Calculated properties

Within DFT-r2SCAN, AgSbSe (Pnma) is found to have a shear elastic modulus of 11 GPa and a tensile modulus of 30 GPa. Within DFT-r2SCAN, Tb4PtGa12 (#229) (remark: 4f moments left out) is found to have a net spin moment of 0.0 μB per atom. the Sm3NS3(100) surface (#62) was studied in DFT-r2SCAN (remark: 4f levels left out), where its ionisation energy equals 5.2 eV. Within r2SCAN+rVV10, In4SnBi4 (#87) is found to have a net spin moment of 0.0 μB per atom. La2GaSb4 (P-4m2) was studied in r2SCAN+rVV10, where its net spin moment equals 0.0 μB per atom. the TiIrZn(11-23) surface (#194) was studied in DFT-r2SCAN, where its work function equals 4.0 eV. Within DFT-PBEsol, the Ni7Si(111) surface (#225) is found to have a surface formation energy of 2.2 J/m2. Within DFT-r2SCAN, PrScGe (I4/mmm) (remark: 4f moments left out) is found to have a maximum magnetic moment on an individual atom of 0.26 Bohr magnetons, a saturation magnetization of 0.15 T, an absolute value of the spin polarization at EF of 52 % and an energy advantage of parallel spin alignment over the best alternative arrangement of 14 meV per magnetic atom. Measurements on PrScGe (I4/mmm) find a saturation moment per atom of 0.7833 μB (polycrystal, 2 K, magnetization). the GdNi(010) surface (#63) was studied in DFT-r2SCAN, where its r²SCAN adsorption energy of H equals -0.79 eV, its r²SCAN adsorption energy of S equals -3.442 eV and its r2SCAN adsorption energy of H relative to that of S equals 2.65 eV. β-GaO(OH) was studied in DFT-r2SCAN, where its theoretical Eg equals 4.1 eV. In experiments on GaO(OH) (α, orthorhombic, Pnma), the optical gap is 5.27 eV (direct allowed, sol-gel film on quartz annealed at 300 C, UV-VIS absorption). the La2IrCu3(120) surface (#59) was studied in DFT-r2SCAN, where its surface formation energy equals 1.1 J/m2. Within r2SCAN0, Ca23MnHf4O32 (#65) (remark: the magnetic order is undecided) is found to have a net spin moment of 0.1 μB per atom.